Calculated properties

CaZnO2 in #59
functional: HSE06@PBE
theoretical lowest direct bandgap: 4.650 eV

C12H7NO3 in P-1, at 1 GPa
functional: HSE06+D3
theoretical lowest direct bandgap: 2.948 eV

Ga2AlPAs2 in Imm2
functional: AK13
theoretical lowest direct bandgap: 2.310 eV

Sn7SSe4Te2 in #166, same cell size and shape as Pb7SSe4Te2
functional: HSE
theoretical lowest direct bandgap: 0.188 eV

Mg2ZrSnO6 in #146
functional: AM05
theoretical lowest direct bandgap: 3.736 eV

MgGaInSe2STe in #1
functional: HSE
theoretical lowest direct bandgap: 2.274 eV
hole conductivity effective mass (directional harmonic mean): 0.382 mₑ

MgCdSe2 in #38
functional: HSE
theoretical lowest direct bandgap: 2.350 eV
median ħω of optical transitions: 6.713 eV

TiPt2S5Se in #8, uniaxial strain ∥ [100]: +1.5%, transverse dimensions constant
functional: GLLB-SC
theoretical lowest direct bandgap: 1.246 eV

CO2 phase III
functional: RS-DDH
theoretical lowest direct bandgap: 12.08 eV

InGa4Al2As7 in #160
functional: optPBE-vdW
theoretical lowest direct bandgap: 0.265 eV

PbMg4SSe4 in #160, same cell size and shape as PbCd4SSe4
functional: GGA-PBEsol
theoretical lowest direct bandgap: 1.498 eV

Li3AuI4 in #38, same cell size and shape as Li3AgI4
functional: HSE
theoretical lowest direct bandgap: 2.700 eV
hole conductivity effective mass (directional harmonic mean): 0.712 mₑ

BeAs2 in #15, at 4 GPa
functional: revPBE0
theoretical lowest direct bandgap: 1.792 eV

SrBa4Se4S in #71
functional: HSE
theoretical lowest direct bandgap: 3.031 eV

Kr in #225
functional: HSE06+D3
theoretical lowest direct bandgap: 8.644 eV
hole conductivity effective mass (directional harmonic mean): 2.830 mₑ
Hill-averaged shear modulus GH: 0.88 GPa
aggregate Young's modulus Y (VRH): 2.24 GPa
single-crystal elastic constant C11: 2.30 GPa
single-crystal elastic constant C12: 1.31 GPa
measured: Kr (solid, Fm-3m): band gap = 11.61 eV

LiCd2InSe4 in #121, (001) biaxial strain, ε = +1.5%
functional: HSE
theoretical lowest direct bandgap: 2.041 eV
hole conductivity effective mass (directional harmonic mean): 0.445 mₑ
strain energy Es: 1.471 meV per atom
average of the two in-plane principal stresses (tension taken as positive): 0.575 GPa

Y3Lu3Ta2O14 in #5, +2.4% [010]/[001] shear strain
functional: r²SCAN+rVV10
theoretical lowest direct bandgap: 4.093 eV

Cs2SrTe2 in Ibam
functional: HSE
theoretical lowest direct bandgap: 3.074 eV
hole conductivity effective mass (directional harmonic mean): 1.069 mₑ

Bi4S3Te3 in Cm, -3% biaxial strain in the (0001) plane
functional: r²SCAN+D3(BJ)
theoretical lowest direct bandgap: 0.706 eV
measured: unstrained Bi2Te1.5S1.5 (alloy, R-3m): band gap = 0.2 eV (ARPES at 10-80 K)

K2TeO2F4 in #87
functional: HLE16
theoretical lowest direct bandgap: 3.590 eV

Mg2SbAs3 in #36
functional: HSE
theoretical lowest direct bandgap: 1.337 eV

Ge2SSe3 in Pm
functional: HSE
theoretical lowest direct bandgap: 0.642 eV

Ba4Al6O12Te in #217
functional: HSE
theoretical lowest direct bandgap: 3.740 eV

BeHg2Zn2S5 in C2221
functional: r²SCAN
theoretical lowest direct bandgap: 1.150 eV

C2H6Cd in #14
functional: DD-RSH-CAM
theoretical lowest direct bandgap: 6.599 eV

YAgSe2 in #12, (100) biaxial strain, ε = -3%
functional: HSE
theoretical lowest direct bandgap: 2.344 eV

Cs2BaPb2Te4 in #12, +2.4% [001]/[010] shear strain
functional: HSE
theoretical lowest direct bandgap: 1.428 eV
hole conductivity effective mass (directional harmonic mean): 0.949 mₑ
strain energy Es: 0.443 meV per atom
tangential stress: 0.132 GPa

BaSrZr2As4O16 in #12, +3.6% [010]/[001] shear strain
functional: LDA
theoretical lowest direct bandgap: 3.348 eV

Li2BaGeS3Se in #8
functional: HSE
theoretical lowest direct bandgap: 2.993 eV
hole conductivity effective mass (directional harmonic mean): 0.895 mₑ

Na4GaBr5 in #12
functional: GW (G₀W₀@r²SCAN)
theoretical lowest direct bandgap: 5.509 eV

C4H5N3Se in #2, at 1.5 GPa
functional: HISS
theoretical lowest direct bandgap: 4.928 eV

C40 CrSi2, +0.5% [0001] uniaxial strain
functional: rSCAN
theoretical lowest direct bandgap: 0.732 eV
measured: unstrained CrSi2 (P6222): smallest direct gap = 0.67 eV (optical absorption)